Calculated properties

[DFT (PBEsol)] O8Si3Sn (C2), 3 GPa: maximum distance from Si to its first-shell neighbors = 1.639 angstrom, volume change = -16.34 %
[CHGNet 0.3.0 (machine-learned potential)] La2FeAlO6 (P4/mmm), at 8 GPa: volume = 11.2 Å^3/atom
[SevenNet-0 (machine-learned potential)] NaAg4Bi2 (R-3m): ΔE_f = -0.09 eV atom⁻¹
[DFT-LDA] BrClTl2 (P4mm): Debye temperature (elastic) = 156.7 K
[PBE+D3] wurtzite CdTe (P63mc): Hill shear modulus = 11.74 GPa, polycrystalline Young's modulus (Hill) = 32.05 GPa, elastic stiffness coefficient c11 = 55.78 GPa, elastic stiffness coefficient c12 = 33.91 GPa, elastic stiffness coefficient c13 = 27.51 GPa; vs measured: CdTe (F-43m): shear modulus = 14 GPa (polycrystal, 298 K); CdTe (phase not stated): Young's modulus = 35.9 GPa (polycrystal, 77 K, hot-pressed Irtran)
[PET-MAD-S 1.6+D3(BJ) (machine-learned potential)] Hf2SSe3 (P-3m1), 25% unlike-species pairs, P-3m1 ordering: bulk modulus = 35 GPa
[PET-OMAD-S (machine-learned potential)] Cd6SSe2Te3 (Cm) (remark: without LO-TO splitting): highest optical phonon frequency at Γ = 251 cm⁻¹
[PET-MAD-S 1.6 (machine-learned potential)] BaFe2S3 (Cmcm), uniaxially strained by -0.75% along [100]: volume = 19.8 Å^3/atom; vs measured: unstrained BaFe2S3 (Cmcm): volume = 21.70 Å³/atom (diffraction)
[rev-vdW-DF2] SiTe6Ti2 (C2/m), under biaxial strain of -1% in the (001) plane: mean density of states in a window of roughly ±0.2 eV centred on E_F = 0.432 states/eV per atom, ⟨σ_∥⟩ (tension positive) = -0.999 GPa
[DFT (PBEsol)] HfO5W (Pmm2), under biaxial strain of +2% in the (001) plane: volume = 14.5 Å^3/atom
[r2SCAN meta-GGA] Pb2SSe (P4/nmm), under biaxial strain of +0.75% in the (001) plane: computed E_g^dir = 0.691 eV; vs measured: unstrained PbS0.5Se0.5 (alloy, Fm-3m): band gap = 0.33 eV (300 K)
[SevenNet-0+D3(BJ) (machine-learned potential)] magnesium hexafluorozirconate (Fm-3m): volume = 16.3 Å^3/atom